formula  symmetry  measured  functional  result
zincblende aluminium nitride  -  AlN (P63mc): volume 10.43 Å³/atom (diffraction)  revPBE+D3  volume 10.4 Å³ per atom
Mo3O8Zn2  P6_3mc  a = 5.759, c = 9.903 Å (diffraction)  DFT-PBE  lattice constant a 5.809 Å; lattice constant c 10.069 Å